How well do first-principles methods describe Ho4NiCd (F-43m)?

Lattice constant a
- calculated, DFT (PBE): 13.42 Å
- measured: 13.396 Å (Guinier powder X-ray diffraction)